r2SCAN predicts that tetragonal yttrium dicarbide (I4/mmm) has a shear modulus G of 47 GPa and a Young's modulus (Y) of 124 GPa.
r2SCAN+rVV10, without spin-orbit coupling, at 300 K predicts that CdGa4As4S (R3m) has an electron density-of-states effective mass of 0.07 mₑ and a valence-band DOS effective mass of 1.18 mₑ.
r2SCAN+rVV10 predicts that Mn3FeGe2 (Amm2) has an area-weighted mean surface energy from the Wulff construction of 1.456 J m⁻², an area fraction of the dominant facet family in the Wulff shape of 26 %, an equilibrium morphology flatness of 1.06, an elongation of the equilibrium crystal shape of 1.03, an ECS sphericity of 0.95 and a formation energy at a particle size of 5 nm of 0.046 eV per atom.
r2SCAN gives natrite (disodium carbonate) a V/N of 11.2 Å³/atom. In experiments on it, the volume is 11.39 Å³/atom (110 K, diffraction).
r2SCAN predicts that LiGeTaO5 (C2/c) has a magnetization M of 0.00 μB per atom.
HSE06 gives TiGeO4 (Cmmm) a V/N of 9.8 Å³/atom.
HSE06 predicts that AgZnGaS3 (C2221) has a calculated E_gap of 2.40 eV.
r2SCAN predicts that CeRhGa3 (Cmcm) has a max. atomic moment of 0.92 Bohr magnetons, a μ_0M of 0.00 T, a Fermi-level spin polarization magnitude of 0.00 % and a FM stabilisation energy against the most favourable competing order of -5 meV per magnetic atom.
r2SCAN gives LaAl11(301) (I41/amd) a surface energy γ of 0.96 J m⁻².
r2SCAN predicts that Sr2Zn3As2O2 (I4/mmm) has a V/N of 17.6 Å³/atom.
r2SCAN predicts that ScZr2Si2 (P4/mbm) has a shear modulus G of 90 GPa and a Young's modulus (Y) of 217 GPa.
r2SCAN gives Er3CuAl3Sn2 (P-62m) a density of 7.70 g/cm³, a decomposition energy (negative if stable) of 16 meV atom⁻¹ and an electronic DOS g(E_F) of 0.36 per eV per atom.